C3H12Ga2N2Se7 (P21): theory against experiment

Volume: lab: 14.55 Å³/atom (293 K, diffraction) | calculated: r2SCAN+rVV10 14.43 Å³/atom